Task: estimate the HSE06 result for Be$_2$PN$_3$ [Cmc2$_1$].
Answer: calculated VBM–CBM gap 6.4 eV

Task: estimate the AM05 result for Sr$_2$Ca$_4$Te$_5$Se [C2/m] (remark: doubtful: it includes the strain energy of another functional's geometry).
Answer: formation energy referenced to the Immm phases of SrCa$_2$Te$_3$ and SrCa$_2$Se$_3$ 8.822 meV/atom

Task: estimate the DSH result for zincblende magnesium telluride.
Answer: calculated smallest valence-to-conduction band gap at the same k-point 3.711 eV
Experiment gives it a band gap of 3.6 eV.

Task: estimate the GW (G0W0@HSE06) result for gallium niobate [I$\bar{4}$] (+2% uniaxial deformation along [110], cell otherwise fixed).
Answer: calculated smallest valence-to-conduction band gap at the same k-point 7.521 eV

Task: estimate the AM05 result for Cs$_2$PbCl$_2$At$_2$ [I4/mmm] (at 1.5 gigapascals).
Answer: calculated VBM–CBM gap 2.2 eV

Task: estimate the SevenNet-0 (machine-learned potential) result for SrLaPt$_4$ [C2/m] (remark: doubtful: it relaxed to a cell whose proportions differ from the given one's by over 8%).
Answer: mean atomic volume 24 Å3/atom

Q: What does r2SCAN give for indium sulfide [R$\bar{3}$]?
A: The lowest q = 0 optical phonon frequency ν$_{opt}$ (minus sign if imaginary) is 64.27 cm⁻¹.

Q: What does r2SCAN give for ordered Mg$_{0.25}$Cd$_{0.5}$Hg$_{0.25}$S [Pm] (under uniaxial strain of -1.2% in the [001] direction)?
A: The static dielectric constant is 10.

Task: estimate the PET-MAD-S 1.6 (machine-learned potential) result for zinc-blende MgSe [F-43m] (+1.5% biaxial strain in the (111) plane).
Answer: lowest q = 0 optical phonon frequency ν$_{opt}$ (minus sign if imaginary) 265.5 cm⁻¹, mean κ$_{lat}$ (T = 300 K) 26.15 W/m·K, κ$_{lat}$ ⊥ c at 300 K 26.10 W/m·K, κ$_{ph}$ ∥ c at 300 K 26.25 W/m·K and mean κ$_{lat}$ of the monoisotopic crystal at T = 300 K 29.27 W/m·K

Q: What does PBEsol give for LaSc$_2$Zn [P4mm]?
A: The DOS within ~0.2 eV of E$_F$ is 1.395 states/eV per atom, the average Fermi velocity is 2.050 10⁵ m/s, the modulus of rigidity (Hill average) is 25.93 GPa, the E$_{VRH}$ is 66.80 GPa, the stiffness matrix element C11 is 84.15 GPa and the stiffness matrix element C12 is 23.92 GPa.

Task: estimate the HSE06 result for V$_2$PtS$_2$Se$_4$ [P3m1].
Answer: magnetic moment per atom 0.2 Bohr magnetons per atom

Q: What does r2SCAN give for stannite Cu2CdGeSe4 [I-42m] (-1.2% biaxial strain in the (001) plane)?
A: The strain energy is 1.511 meV/atom and the mean biaxial stress (tension positive) is -0.886 GPa.

Q: What does HSEsol give for ordered Mg$_{0.5}$Cd$_{0.5}$Se [P$\bar{4}$m2]?
A: The calculated smallest valence-to-conduction band gap at the same k-point is 2.327 eV.

Task: estimate the HSE06 result for AuSnSb [P2$_1$3].
Answer: lowest q = 0 optical phonon frequency ν$_{opt}$ (minus sign if imaginary) 48.86 cm⁻¹

Task: estimate the HLE16 result for Sr$_2$In$_2$O$_5$ [I$\bar{4}$2m] (lattice parameters set to Ba$_2$In$_2$O$_5$ values).
Answer: relative permittivity ε$_r$ (electronic contribution, averaged over directions) 3.428, directionally averaged long-wavelength refractive index 1.851 and linear birefringence (e-ray index minus o-ray index) -0.028

Q: What does PBEsol give for MgOF [C2/m]?
A: The lowest q = 0 optical phonon frequency ν$_{opt}$ (minus sign if imaginary) is 193.4 cm⁻¹, the relative permittivity ε$_r$ (electronic contribution, averaged over directions) is 2.593 and the directionally averaged long-wavelength refractive index is 1.610.